First-principles data

Formula; Symmetry; Case; Theory; Remark; Result; observed
rhombohedral ordered Sn0.1Si0.4Ge0.5; R3m; -; AM05; -; calculated energy band gap 0.0 eV; -
NbMo2VSi4; Pmm2; -; r2SCAN; -; enthalpy of formation -0.2 eV per atom; -
monoclinic ordered AgAlS0.5TeSe0.5; C2; -; PBEsol; -; calculated energy band gap 1.1 eV; -
PtAs2; C2/c; -; r2SCAN; -; enthalpy of formation -0.4 eV per atom; PtAs2 (Pa-3): formation enthalpy -176 kJ/mol (give or take 0.051, at 298 K, from decomposition pressures by torsion effusion)
tetragonal TiIn3; I4/mmm; -; PBEsol; -; lowest q = 0 optical phonon frequency ν_opt (minus sign if imaginary) 82.79 cm-1; -
cubic ScSeCl; F-43m; -; evGW@r2SCAN; -; "calculated minimum direct band gap 3.333 eV; median energy of optical excitations 6.037 eV"; -
tetragonal ordered Sr0.5Ca0.5MoO4; I-4; -; PET-OMat-S (machine-learned potential); -; "S-wave velocity of the polycrystalline material 2.665 km s⁻¹; Debye characteristic temperature from elastic data 365.2 K"; -
tetragonal La3GaIn2; P4/mmm; -; BEEF-vdW; -; DOS near E_F (about ±0.4 eV) 0.814 states/eV per atom; -
rhombohedral Ti3Mo3AgCu; R3; -; HSE06; -; enthalpy of formation 0.1 eV per atom; -
Ba2ZrHfO6; Fm-3m; -; HSE06; -; calculated minimum direct band gap 4.917 eV; -
hexagonal TiMoTe4; P-6m2; -; rVV10; -; "DOS near E_F (about ±0.2 eV) 0.347 states/eV per atom; shear modulus (VRH average) 19.14 GPa; isotropic Young's modulus in the Voigt–Reuss–Hill (VRH) scheme 49.02 GPa; C11 90.71 GPa; C12 31.93 GPa; C13 16.96 GPa"; -
orthorhombic ordered SrAuAs0.75P0.25; Imm2; -0.5% (001) biaxial strain; MS-B86bl; -; calculated energy band gap 0.3 eV; -
monoclinic indium monoselenide (InSe); C2/m; -; DD-r2SCANH+SOC; -; calculated minimum direct band gap 1.692 eV; InSe (rhombohedral, R3m): smallest direct gap 1.35 eV
orthorhombic RuRh3Al4; Pmmm; -; PBEsol; -; "DOS near E_F (about ±0.2 eV) 0.173 states/eV per atom; shear modulus (VRH average) 125.0 GPa; isotropic Young's modulus in the Voigt–Reuss–Hill (VRH) scheme 314.1 GPa; Voigt-Reuss-Hill Poisson ratio ν_VRH 0.257; isotropic aggregate V_P 6.825 km s⁻¹; S-wave velocity of the polycrystalline material 3.903 km s⁻¹"; -
monoclinic BaP3; C2/m; -; LDA; -; calculated energy band gap 0.5 eV; -
orthorhombic ordered W0.5Mo0.5S0.5Se1.5; Pmn21; -; r2SCAN; -; hole eff. mass (directional harmonic avg.) 0.879 m0; -
orthorhombic Zr2ZnN; Cmcm; -; PBEsol; -; Debye characteristic temperature from elastic data 464.9 K; -
TaMo5Rh2; P-4m2; -; PBEsol; -; lowest q = 0 optical phonon frequency ν_opt (minus sign if imaginary) 78.14 cm-1; -
hexagonal ScAuO2; P63/mmc; +0.5% (0001) biaxial strain; PBEsol; -; "lowest q = 0 optical phonon frequency ν_opt (minus sign if imaginary) 45.17 cm-1; average lattice thermal conductivity at 300 K 12.05 W/m·K; 300 K lattice thermal conductivity (LTC) transverse to the c axis 10.23 W/m·K; κ_L,c(300 K) 15.71 W/m·K; lattice thermal conductivity (κ_xx + κ_yy + κ_zz)/3 at 300 K with one isotope per element 12.06 W/m·K"; -
trigonal Pd3MgIn2; P-3m1; -; LDA; -; cell volume per atom 16 A^3/atom; -
Y3Lu3WO12; R3; -; B3LYP; -; calculated energy band gap 4.7 eV; -
rhombohedral RaIn2Br6; R3; -; rVV10; -; lowest q = 0 optical phonon frequency ν_opt (minus sign if imaginary) 25.35 cm-1; -
tetragonal Pt2AuZn3; P4/mmm; -; HSE06; -; bulk elastic modulus 153 GPa; -
27R-silicon carbide; R3m; +0.8% (0001) biaxial strain; PBEsol; -; cell volume per atom 10 A^3/atom; unstrained SiC (27-layer polytype, R3m): volume 10.34 Å³/atom (diffraction)
cubic Nb6NiGa; Pm-3; -; HSE03; -; cell volume per atom 17 A^3/atom; -
monoclinic CaZnSi; C2/m; -; PBEsol; -; cell volume per atom 19 A^3/atom; -
CaZn4; I4/mmm; -; LDA; -; enthalpy of formation -0.2 eV per atom; -
tetragonal BaPb3O4; I4mm; -; MN15; -; calculated minimum direct band gap 4.551 eV; -
chalcopyrite CuBSe2; -; uniaxial [001] strain of -1.5%; PBEsol; -; "E_strained − E_unstrained 1.011 meV atom⁻¹; stress along the uniaxial loading direction (positive for tension) -1.261 GPa"; -
Na2AcYS4; P2/m; at 6 GPa; r2SCAN; -; lowest q = 0 optical phonon frequency ν_opt (minus sign if imaginary) 60.79 cm-1; -
Ba2ZrTiS6; Fm-3m; -; PBEsol; -; lowest q = 0 optical phonon frequency ν_opt (minus sign if imaginary) -85.77 cm-1; -
rhombohedral CuYTe2; R3m; -; TPSS; doubtful: the gap is so narrow that the bands may be inverted; electron band mass 2.93 m0; -